First-principles data

VSeS [#6] (using the TaSeS cell parameters) was studied in PBEsol+DMFT, where its maximum long-time d-shell magnetic moment in the paramagnetic phase equals 0.666 μ_B, its largest equal-time local magnetic moment of any d shell equals 1.904 μ_B and its quasiparticle mass renormalization equals 1.660.
HgSr2AsSb [#36] (-0.5% equibiaxial strain in (001)) was studied in GW (G0W0 from r2SCAN), where its calculated Eg^dir equals 0.450 eV.
L10 FePt [P4/mmm] (+3% shear strain between [110] and [001]) was studied in GGA-PBEsol, where its electronic DOS in a window of about ±0.2 eV centered on the Fermi energy equals 0.638 states/eV per atom, its average Fermi velocity equals 5.068 10⁵ m/s, its spin polarization ratio near the Fermi energy equals -36.07 %, its largest on-site spin moment equals 2.819 μ_B, its total energy per atom referenced to zero strain equals 4.776 meV per atom and its shearing stress (τ) equals 3.864 GPa. Experimentally, FePt (P4/mmm) has an ordered moment of 2.8 μB (for Fe, by neutron diffraction, on a bulk sample).
L12 Rh3V was studied in r²SCAN, where its electronic DOS in a window of about ±0.2 eV centered on the Fermi energy equals 0.556 states/eV per atom and its average Fermi velocity equals 5.100 10⁵ m/s.
Al4HgAs4S [#160] (using the HgGa4As4S cell parameters) was studied in HSE, where its calculated band gap equals 2.0 eV.
Cd5SSeTe3 [#160] (R3m atomic arrangement with 21% mixed pairs) was studied in SevenNet-l3i5 (machine-learned potential), where its energy measured from that of the R3m ordering with an unlike-pair fraction of 14% equals 0.990 meV per atom.
Within rev-vdW-DF2, Se [R-3m] (at 4 GPa) is found to have a volume of 23 A^3/atom. In the lab, Se (P21/c) at ambient pressure shows a volume of 29.25 Å³/atom (150 K, diffraction).
Within HSE, MgHg2Be2Te5 [I-4m2] is found to have a calculated band gap of 1.6 eV.